{"compound": "SrSi4O9", "space_group": "P-6c2", "system": "fixed BaSi4O9 cell", "method": "GW (G0W0@PBEsol)", "calculated smallest direct gap [eV]": 6.943}
{"compound": "NaLiSn4Cl10", "space_group": "I422", "method": "rev-vdW-DF2", "calculated smallest direct gap [eV]": 2.880}
{"compound": "spinel ZnGa2O4", "method": "WC", "calculated smallest direct gap [eV]": 2.626}
{"compound": "Li2ThAs2", "space_group": "P-3m1", "method": "DD-r2SCANH", "calculated smallest direct gap [eV]": 2.067}
{"compound": "scheelite-type PbWO4", "space_group": "I41/a", "system": "+1% uniaxial strain along [001], other dimensions held", "experiment": "unstrained PbWO4 (scheelite, I41/a): band gap = 3.9 eV", "method": "r2SCAN", "calculated smallest direct gap [eV]": 3.728}
{"compound": "Zn3Ga3Si2TaO14", "space_group": "P321", "method": "r2SCAN+rVV10", "calculated smallest direct gap [eV]": 3.479}
{"compound": "Zr4Pt4SnGeSi2", "space_group": "Pm", "system": "[001] axis strained uniaxially by -2.4%", "method": "HSE06", "calculated smallest direct gap [eV]": 1.405, "hole mass (harmonic mean over directions) [m_e]": 0.397, "energy relative to the unstrained cell [meV/atom]": 7.275, "uniaxial stress, positive in tension [GPa]": -4.946}
{"compound": "Cu2SnTe3", "space_group": "Imm2", "system": "P = 3 GPa", "method": "HSE06", "remark": "doubtful", "calculated smallest direct gap [eV]": 0.413}
{"compound": "Ga6PAs5", "space_group": "Cm", "system": "-3% (010) biaxial strain", "method": "LDA", "calculated smallest direct gap [eV]": 0.620}
{"compound": "HgZnSSe", "space_group": "P6_3mc", "method": "HSE06", "calculated smallest direct gap [eV]": 1.199, "hole mass (harmonic mean over directions) [m_e]": 0.266}
{"compound": "Ca3Mg2Li2P4", "space_group": "P-3m1", "method": "evGW0@r2SCAN", "calculated smallest direct gap [eV]": 3.559, "median energy of the optical transitions [eV]": 5.973}
{"compound": "Ga2Al2BAs5", "space_group": "R3m", "system": "[0001] axis strained uniaxially by -1.2%", "method": "HSE06", "calculated smallest direct gap [eV]": 0.916, "energy relative to the unstrained cell [meV/atom]": 1.588, "uniaxial stress, positive in tension [GPa]": -2.010}
{"compound": "KCuF6", "space_group": "R-3", "method": "r2SCAN", "remark": "doubtful: two programs disagree under PBEsol", "calculated smallest direct gap [eV]": 1.264}
{"compound": "AgIn3Sb2Se2", "space_group": "P-4m2", "method": "M06-SX", "calculated smallest direct gap [eV]": 0.247}
{"compound": "La2Y3ScSe9", "space_group": "P3m1", "method": "M06-HF", "calculated smallest direct gap [eV]": 6.394}
{"compound": "C5N4", "space_group": "R3c", "system": "P = 1 GPa", "method": "DD-r2SCANH", "calculated smallest direct gap [eV]": 9.610}
{"compound": "Zr2SnS6", "space_group": "P-3m1", "system": "-1.2% (0001) biaxial strain", "method": "r2SCAN", "calculated smallest direct gap [eV]": 1.918}
{"compound": "double perovskite Ca2LaTaO6", "method": "HSEsol", "calculated smallest direct gap [eV]": 5.538}
{"compound": "Sr2CaBr6", "space_group": "C2/m", "system": "+1.5% uniaxial strain along [001]", "method": "PBEsol+D3(BJ)", "calculated smallest direct gap [eV]": 4.237}
{"compound": "BaAu2GeS2Se2", "space_group": "P2_12_12", "system": "fixed SrAu2GeS2Se2 cell", "method": "r2SCAN", "calculated smallest direct gap [eV]": 1.281}
{"compound": "C10H2F4O2S", "space_group": "P-1", "method": "HSEsol", "calculated smallest direct gap [eV]": 4.208}
{"compound": "MgZrF6", "space_group": "P4/mmm", "system": "+0.8% (001) biaxial strain", "method": "HSE06", "calculated smallest direct gap [eV]": 2.287}
{"compound": "TiO2", "space_group": "Pnma", "experiment": "TiO2 (anatase, I41/amd): smallest direct gap = 3.98 eV (experiment quoted from earlier work)", "method": "HSE06", "calculated smallest direct gap [eV]": 4.971}
{"compound": "Zn3STe2", "space_group": "Imm2", "method": "r2SCAN0", "calculated smallest direct gap [eV]": 3.099}
{"compound": "KScO2", "space_group": "P6_3/mmc", "system": "P = 10 GPa", "method": "PBEsol", "calculated smallest direct gap [eV]": 4.212}
{"compound": "SnPt2S2Se4", "space_group": "P3m1", "method": "HSE06+D3(BJ)", "remark": "doubtful", "calculated smallest direct gap [eV]": 1.445}
{"compound": "Ba2CdSe2F2", "space_group": "P-4m2", "system": "+1.2% shear strain between [100] and [001]", "method": "HSE06", "calculated smallest direct gap [eV]": 2.893, "median energy of the optical transitions [eV]": 6.701, "energy relative to the unstrained cell [meV/atom]": 0.326, "shear stress [GPa]": 0.351}
{"compound": "WOBr4", "space_group": "I4", "system": "-1.5% (001) biaxial strain", "method": "HSE06", "calculated smallest direct gap [eV]": 1.746}
{"compound": "3R-WS2", "system": "[1-100] axis strained uniaxially by +1%", "experiment": "unstrained WS2 (3R, R3m): smallest direct gap = 2.06 eV (77 K, A exciton transition energy, exciton binding not added)", "method": "SG4", "calculated smallest direct gap [eV]": 1.858}
{"compound": "PSF3", "space_group": "Pmn2_1", "system": "P = 8 GPa", "method": "vdW-DF-cx", "calculated smallest direct gap [eV]": 4.931}
{"compound": "YAgO2", "space_group": "P6_3/mmc", "method": "r2SCAN", "calculated smallest direct gap [eV]": 3.227}
{"compound": "MgSn2S2Se", "space_group": "I4mm", "method": "HSE06", "calculated smallest direct gap [eV]": 0.713}